{"compound": "cubic WP2", "space_group": "Pa-3, #205", "method": "PBE", "atomic volume [Å³/atom]": 17.4, "experimental value": "WP2 (Cmc21): volume 14.64 Å³/atom (diffraction)"}
{"compound": "Ga4AlP4As", "space_group": "Imm2", "system": "+1.6% biaxial strain in the (001) plane", "method": "GFN1-xTB (tight binding)", "atomic volume [Å³/atom]": 22.8}
{"compound": "monoclinic TaBiBa2O6", "method": "BLYP", "atomic volume [Å³/atom]": 16.9}
{"compound": "wurtzite AlAs", "system": "+1% biaxial strain in the (0001) plane", "method": "GFN1-xTB (tight binding)", "atomic volume [Å³/atom]": 22.0, "experimental value": "unstrained AlAs (F-43m): volume 22.67 Å³/atom (diffraction)"}